DFT results

[DFT (PBEsol)] Pr2CN2O2 in P-3m1, +1.5% uniaxial strain along [11-20]: magnetic moment per atom = 0.57 μB/atom
[DFT (PBE)] SiC in Pmm2: V/N = 10.7 Å^3/atom; vs observed: SiC (R3m): volume 10.33 Å³/atom (diffraction)
[DFT (PBEsol)] tungsten molybdenum oxide WMoO6 in P4212, tetragonal: V/N = 13.5 Å^3/atom
[rigid-ion Morse (force field)] BaSrZrSnO6 in F-43m, -2% biaxial strain in the (001) plane: V/N = 13.8 Å^3/atom
[DFT (PBEsol)] tantalum niobium nitride TaNbN2 in C2/m, monoclinic: DOS near EF (about ±0.2 eV) = 0.188 states/eV per atom
[r²SCAN+D4] CsNC in Amm2, orthorhombic: ΔEf = -0.43 eV/atom; vs observed: CsNC (Pm-3m): formation enthalpy -121 kJ/mol, or -0.418 eV/atom (298.15 K)
[DFT (PBE)] Ge3Si3N8 in Pm, monoclinic, ε_biax = -3% in the (001) plane: V/N = 11.3 Å^3/atom
[DFT (LDA)] HfSn2GeO8 in Cmm2, orthorhombic, uniaxial strain ∥ [100]: +1.5%: calculated Eg^dir = 1.891 eV
[MACE-MPA-0 (machine-learned potential)] intermetallic LiIrAl2 in Fm-3m, cubic, fixed LiIrGa2 cell: lowest optical phonon frequency at Γ (imaginary shown as negative) = 179.7 cm⁻¹
[MACE-MPA-0+D3(BJ) (machine-learned potential)] rutile titania, ε_biax = +1.5% in the (001) plane: strain energy per atom = 4.970 meV atom⁻¹, mean biaxial stress (tension positive) = 4.967 GPa
[PBE+U] sodium manganese gallium oxide NaMn2Ga3O8 in Pmna, orthorhombic: magnetic moment per atom = 0.00 μB/atom
[PBE+D3(BJ)] ZrVSe2Te2 in Pm, monoclinic, under +4.5% shear between [010] and [001]: magnetic moment per atom = 0.22 μB/atom
[PBE+D4] Al4Sb3Bi in P-4m2: V/N = 30.0 Å^3/atom
[PET-MAD-S 1.6+D3(BJ) (machine-learned potential)] scandium indium nitride ScInN2 in C2/m, monoclinic: ΔEf = -1.14 eV/atom
[DFT (PBE)] AlN (aluminum nitride), uniaxial strain ∥ [0001]: +0.5%: conduction-band effective mass = 0.30 m₀
[vdW-DF] zirconium titanium silicide Zr3Ti5Si8 in Pmm2, orthorhombic, at 2 GPa: V/N = 16.6 Å^3/atom
[SevenNet-l3i5 (machine-learned potential)] hcp iron in P63/mmc, hexagonal: bulk modulus B = 126 GPa; vs observed: Fe (α, Im-3m): bulk modulus 170 GPa
[DFT (r2SCAN)] lanthanum aluminum tantalum oxide LaAlTa2O8 in C2, monoclinic, ε_biax = +1% in the (100) plane: conduction-band effective mass = 1.07 m₀
[DFT (LDA)] tantalum vanadium selenide TaVSe5 in Pm, monoclinic, (001) plane strained biaxially by +2%, remaining dimensions unchanged (remark: doubtful: the gap is so narrow that the bands may be inverted): conduction-band effective mass = 1.74 m₀
[DFT (PBEsol)] LiSbSeTe, sheet: mean NN distance = 2.694 Å, out-of-plane distance between the outermost atoms = 9.039 Å, length of lattice vector a = 4.173 Å, lattice constant b = 4.183 Å, ⟨d⟩ from the Li site to its 6 NNs = 2.961 Å
[DFT (PBE)] cadmium zinc sulfide Cd3ZnS4 in P3m1, trigonal, fixed Cd3ZnSe4 cell (remark: without LO-TO splitting): highest phonon wavenumber at q = 0 (without LO–TO splitting) = 258 cm⁻¹
[DFT (PBE)] strontium scandium titanium oxide SrSc2TiO6 in Imm2, orthorhombic: hole conductivity effective mass (directional harmonic mean) = 1.684 m₀
[DFT (PBEsol)] RbN3 (rubidium azide) in P4/mmm, tetragonal: bulk modulus B = 21 GPa; vs observed: RbN3 (I4/mcm): bulk modulus 18.4 GPa (295 K, in-situ high-pressure X-ray diffraction)
[MACE-MPA-0 (machine-learned potential)] Ba2ZnSeO6 in Fm-3m, cubic, fixed Ba2ZnTeO6 cell (remark: without LO-TO splitting): highest phonon wavenumber at q = 0 (without LO–TO splitting) = 516 cm⁻¹
[DFT (r2SCAN)] lanthanum yttrium platinum silicide LaYPt4Si4 in Cmmm, orthorhombic, uniaxial strain ∥ [100]: +1%: V/N = 18.2 Å^3/atom
[Stillinger-Weber (force field)] Zn2SeS in P3m1, trigonal: V/N = 21.3 Å^3/atom
[DFT (PBE)] intermetallic AuCu2Sn in Ama2, orthorhombic: DOS near EF (about ±0.2 eV) = 0.259 states/eV per atom
[WC] fluorite-type chromium dioxide in Fm-3m, cubic: largest on-site spin moment = 1.984 μB
[HSE06@PBE] Sb2GeO5 in Cmc21, orthorhombic, under +0.75% shear between [100] and [001]: calculated band gap = 3.38 eV
[DFT (PBE)] scandium silver tin oxide ScAgSn2O6 in I-42m, tetragonal (remark: doubtful: it includes the strain energy of another functional's geometry): ΔEf = -1.56 eV/atom
[DFT (r2SCAN)] scandium vanadium silicide ScVSi2 in Pmma, orthorhombic: DOS near EF (about ±0.2 eV) = 0.779 states/eV per atom
[MACE-MPA-0 (machine-learned potential)] MnB2VO6 in R-3, rhombohedral: lowest optical phonon frequency at Γ (imaginary shown as negative) = 163.3 cm⁻¹